Crystal & Space group & System & Theory & Remark & Result & experiment \\
\hline
MnTe2 (manganese ditelluride) & No. 194 & - & LDA (VWN) & - & DOS near EF (about ±0.2 eV) 0.883 states/eV per atom; spin polarisation near the Fermi level -35.47 %; max. atomic spin moment ms 2.682 Bohr magnetons & MnTe2 (Pa-3): ordered moment = 4.28 μB (for Mn, at 4 K) \\
Ag3In3SnSb & Pm & - & DFT-LDA & - & DOS near EF (about ±0.2 eV) 0.349 states/eV per atom & - \\
ordered Sn0.5Ge0.5 & No. 119 & - & LAK & - & DOS near EF (about ±0.2 eV) 0.422 states/eV per atom; average Fermi velocity 12.47 10⁵ m/s & - \\
TiPtAl2 & No. 225 & +1% uniaxial deformation along [110] & DFT (PBE) & - & DOS near EF (about ±0.2 eV) 0.680 states/eV per atom; average Fermi velocity 2.883 10⁵ m/s; spin polarisation near the Fermi level 64.16 %; max. atomic spin moment ms 1.324 Bohr magnetons; energy difference ΔE with respect to the unstrained lattice 0.727 meV/atom; uniaxial normal stress (compression negative) 1.502 GPa & - \\
Pt2Ru3 & I4/mmm & +1.6% biaxial strain in the (001) plane & DFT (PBE) & - & DOS near EF (about ±0.2 eV) 1.204 states/eV per atom; energy difference ΔE with respect to the unstrained lattice 10.01 meV/atom; average in-plane stress (tensile positive) 6.740 GPa & - \\
cubic tantalum monocarbide & - & under biaxial strain of +0.75% in the (110) plane & DFT (PBE) & - & DOS near EF (about ±0.2 eV) 0.309 states/eV per atom; average Fermi velocity 9.656 10⁵ m/s & - \\
L12 Ni3Ge & - & under an applied pressure of 6 GPa & DFT (PBEsol) & doubtful & DOS near EF (about ±0.2 eV) 0.461 states/eV per atom & - \\
Hf2Au & No. 139 & - & DFT (r2SCAN) & - & DOS near EF (about ±0.2 eV) 0.308 states/eV per atom; average Fermi velocity 5.511 10⁵ m/s & - \\